Computed values

When ordered AlAs$_{0.2}$Sb$_{0.8}$ [I-4, no. 82] (pressure: 0.5 GPa) is calculated with evGW0@PBEsol, the theoretical band-gap energy is 1.66 eV. When Ag$_{2}$MgGeS$_{2}$Se$_{2}$ [Fmm2, no. 42] is calculated with PBEsol, the theoretical band-gap energy is 0.33 eV. We ran GW (G0W0@r2SCAN) on Na2CdOTe [P4/mmm] (remark: doubtful) and found that its theoretical band-gap energy is 0.56 eV. When InGa$_{5}$Bi$_{6}$ [P3m1, no. 156] (in the unit cell of InGa$_{5}$Sb$_{6}$) is calculated with PBEsol, the theoretical band-gap energy is 0.00 eV. We ran vdW-DF3-opt2 on Nb$_{2}$B [R-3m, no. 166] (in the unit cell of Zr$_{2}$B) and found that its theoretical band-gap energy is 0.00 eV. When Hf$_{3}$SeS$_{5}$ [R3, no. 146] is calculated with DSH+SOC, the theoretical band-gap energy is 1.93 eV. Measurements on Hf3SeS5 (alloy, P-3m1) find a band gap of 1.73 eV (300 K, optical absorption edge). When ordered Sn$_{0.125}$Ge$_{0.75}$Si$_{0.125}$ [I-4, no. 82] (+3% biaxial strain in (001), no Poisson relaxation) is calculated with r2SCAN, the theoretical band-gap energy is 0.00 eV. We ran HSE06 on CaMg2Ag3 [P4/mmm] and found that its theoretical band-gap energy is 0.00 eV.